Calculated properties

| compound | symmetry | system | theory | remark | result | experimental value |
|---|---|---|---|---|---|---|
| CdTe | - | -2% biaxial strain in the (001) plane | GW (G0W0@PBEsol) | - | calculated E$_{g}$ (direct) 1.321 eV | unstrained CdTe (F-43m): band gap 1.45 eV (298 K) |
| MgAuSb | F$\bar{4}$3m, cubic | - | PET-OMAD-S (machine-learned potential) | - | VRH Poisson's ratio 0.354; polycrystalline longitudinal sound velocity 3.449 km s⁻¹; aggregate shear-wave velocity V$_{S}$ 1.640 km s⁻¹; Debye temperature from elastic constants 194.9 K | - |
| wurtzite ZnTe | - | +0.8% uniaxial strain along [0001] | DFT (LDA) | - | calculated bandgap 1.3 eV | ZnTe (P63mc): band gap 2.3 eV (nanostructure, micro-photoluminescence of single nanowires at room temperature) |
| Ca$_{3}$BN$_{3}$ | P4/mmm, tetragonal | - | DFT-PBEsol | - | frequency of the lowest Γ-point optical mode (negative values denote imaginary frequencies) 107.0 cm⁻¹ | - |
| LaIn$_{3}$ | Pm$\bar{3}$m, cubic | - | DFT-PBEsol | doubtful | average DOS within approximately ±0.2 eV of the Fermi level 0.568 states/eV per atom; average Fermi velocity 4.633 10⁵ m/s | - |
| KF | Fm-3m | - | DFT-PBE | - | V/N 20 Å3/atom | volume 19.11 Å³/atom (diffraction) |
| LaGa2 | P6/mmm | - | DFT-PBE | - | average DOS within approximately ±0.2 eV of the Fermi level 0.502 states/eV per atom; average Fermi velocity 5.157 10⁵ m/s | - |
| B2 TiRu | Pm$\bar{3}$m, cubic | -0.5% biaxial strain in the (001) plane | DFT-PBE | - | V/N 15 Å3/atom | unstrained TiRu (Pm-3m): volume 14.42 Å³/atom (diffraction) |